When Au3 Cu1 Ti4 (Pmm2) is calculated with LDA, the calculated band gap is 0.00 eV.

We ran HSE06 on Ge1 Ni1 Sb2 (P2<sub>1</sub>/c) and found that its calculated band gap is 0.00 eV.

We ran r²SCAN on SrHgTe2 (Pnnm) and found that its calculated band gap is 2.01 eV.

We ran r²SCAN on Mo3 Tc1 V4 (I4/mmm) and found that its calculated band gap is 0.00 eV.

When Al13 Li12 O26 (R-3) is calculated with r²SCAN, the calculated band gap is 0.00 eV.

When Zr8Pb5C6 (P-6m2) is calculated with r²SCAN, the calculated band gap is 0.00 eV.

When Fe2 N3 Ta1 (Cmc2<sub>1</sub>) is calculated with HSE06, the calculated band gap is 1.36 eV.

We ran HSE06 on Ca2DyNbO6 (Pc) (remark: 4f levels left out) and found that its calculated band gap is 5.40 eV.

As measured, TiO2 (Pbca) has a band gap of 3.0 eV (brookite). When brookite titanium dioxide (Pbca) is calculated with r²SCAN, the calculated band gap is 2.74 eV.

When N9 Ti12 Zn8 (P-3) is calculated with r²SCAN, the calculated band gap is 0.00 eV.

When Zr(CO<sub>3</sub>)(OH)<sub>2</sub> (P2<sub>1</sub>) is calculated with HSE06, the calculated band gap is 5.65 eV.

When TlVO3 (Pbcm) is calculated with HSE06, the calculated band gap is 4.35 eV.

In the lab, NiGa2O4 (alloy, Fd-3m) shows a band gap of 3.8 eV (film, spectroscopic ellipsometry). We ran r2SCAN+U+rVV10 on inverse spinel nickel gallate (Imma) and found that its calculated band gap is 2.67 eV.

In the lab, Ba1 Bi2 O6 (P-31m) shows a band gap of 2.6 eV (powder, 295 K, diffuse reflectance). We ran HSE06 on Ba1 Bi2 O6 (P-31m) and found that its calculated band gap is 2.84 eV.

When LaGdBi14Te16Se16 (P1) is calculated with HSE06, the calculated band gap is 0.35 eV.

When Al1 C1 N1 W1 (P6<sub>3</sub>mc) is calculated with r²SCAN, the calculated band gap is 0.54 eV.